Calculated properties

At the LDA level, an ultrathin sheet of Mn₂AsPTe₆ (remark: doubtful) shows a vacuum work function of 4.55 eV. At the PBEsol level, Cu₅Ir₃ [Cmm2, no. 35] (fixed Ir₃Co₅ cell) shows a density of states within about 0.2 eV of the Fermi energy of 0.680 states/eV per atom. At the PBEsol level, half-Heusler LiMgN shows a formation energy of -0.72 eV per atom. According to revPBE, hexagonal diamond Sn [P6₃/mmc, no. 194] (remark: doubtful) has a density of states within about 0.2 eV of the Fermi energy of 0.047 states/eV per atom. At the PBE level, NiAs-type ScTe (+1% (0001) biaxial strain) (remark: doubtful) shows an average vF of 3.397 10⁵ m/s. According to revPBE, RuAl [P-6m2] has a density of states within about 0.2 eV of the Fermi energy of 0.560 states/eV per atom and an average vF of 5.904 10⁵ m/s. At the PBEsol level, Al₆TaTi [Cmmm, no. 65] shows a formation energy of -0.37 eV per atom. According to r2SCAN, TiZrSi₂ [Pmn2₁, no. 31] (+1% (010) biaxial strain) has a density of states within about 0.2 eV of the Fermi energy of 0.277 states/eV per atom. According to PBE+D3(BJ), HfSnS2Te2 [P3m1] (+0.5% biaxial strain in the (0001) plane) has a strain perpendicular to the (0001) plane of -0.355 %. At the r2SCAN+rVV10 level, LaIr3Pb2 [P6/mmm] shows a density of states within about 0.2 eV of the Fermi energy of 0.500 states/eV per atom. According to PBEsol, Ni3Zn3GaPb [Amm2] has a formation energy of 0.02 eV per atom. According to GFN1-xTB (tight binding), In₃PAs₂ [Imm2, no. 44] has a configurational energy relative to the ordered C2 structure containing 50% unlike pairs of -0.806 meV per atom. According to HSEsol, Bi₂ZnSiO₆ [R3, no. 146] has a calculated minimum vertical band gap of 4.262 eV. According to PBEsol, Sc₃InO₆ [R3, no. 146] has a volumetric mass density of 4.829 g/cc, an average distance from each atom to its closest neighbor of 2.067 Å, a lattice parameter a of 5.364 Å, a cell length c of 14.31 Å and an average distance from the Sc site to its 6 nearest neighbors of 2.125 Å. At the PET-OMAD-S (machine-learned potential) level, NaI [Fm-3m] shows a V/N of 32.9 Å^3/atom. When it is measured, the volume is 33.90 Å³/atom (diffraction). At the r2SCAN level, an ultrathin sheet of BaBrI shows a calculated energy band gap of 4.97 eV. At the PBEsol level, a sheet of Hf2SnS3Se3 (+1.5% biaxial strain in its plane) shows an E_vac − E_CBM of 5.84 eV. At the HSE06@PBE level, GeSi₂N₄ [P2₁/m, no. 11] (-1.5% (001) biaxial strain) shows a calculated minimum vertical band gap of 5.445 eV. According to PBE+D3(BJ), Al2SeS [P3m1] (P3m1 order with 33% unlike pairs) has a volumetric mass density of 2.981 g/cc, an average distance from each atom to its closest neighbor of 2.382 Å, a lattice parameter a of 3.637 Å and a cell length c of 32.08 Å. According to HSE06@PBE, NbTaK₆S₁₆ [C2, no. 5] has a calculated minimum vertical band gap of 2.147 eV. At the HSE03 level, wurtzite AlN [P63mc] (+2% uniaxial strain along [0001], other dimensions held) shows a calculated minimum vertical band gap of 5.194 eV. Experimentally, unstrained AlN (adamantine, P63mc) has a band gap of 6.2 eV (300 K). At the RPBE level, MnFePt2 [I-4m2] (-1.5% uniaxial strain along [001], other dimensions held) shows a density of states within about 0.2 eV of the Fermi energy of 0.648 states/eV per atom, an average vF of 3.378 10⁵ m/s, a spin polarization ratio near the Fermi energy of 52.03 % and a largest local magnetic moment (spin contribution) of 3.516 μB. According to LDA, BiTi₂LaO₆ [R32, no. 155] (+0.8% (0001) biaxial strain) has a density of states within about 0.2 eV of the Fermi energy of 0.393 states/eV per atom. At the PBE level, VZr₂CN₂ [P3̄m1, no. 164] (remark: doubtful) shows a formation energy of -1.17 eV per atom.